Computed values

HSE06 predicts that Sr3CaO4 (space group Cmmm) has a calculated band gap of 4.8 eV.

r2SCAN+rVV10 gives monoclinic HfSnS4 (space group No. 15) a volume of 23 Å³ per atom.

PET-MAD-S 1.6 (machine-learned potential) gives orthorhombic NbRuPtPd (space group No. 47) (remark: without LO-TO splitting) a highest zone-center phonon of 204 cm⁻¹.

HSE06@PBE predicts that tetragonal PbF4 (lead tetrafluoride) (space group No. 139) (biaxial ε∥ = +1%, (001) plane) has a calculated smallest direct gap of 4.077 eV.

rVV10 gives Ge2SSe3 (space group P-3m1) a volume of 23 Å³ per atom.

As measured, LiGeTaO5 (C2/c) has a volume of 12.53 Å³/atom (293 K, diffraction). MACE-MPA-0 (machine-learned potential) gives LiGeTaO5 (space group C2/c) a volume of 13 Å³ per atom.

SevenNet-0 (machine-learned potential) gives LiSmS2 (space group R-3m) a lowest optical phonon at the zone centre (negative if imaginary) of 76.75 cm⁻¹.

PBEsol0 gives orthorhombic Ag2HgSnS2Se2 (space group No. 42) (biaxial ε∥ = +1.2%, (001) plane) a calculated band gap of 1.1 eV.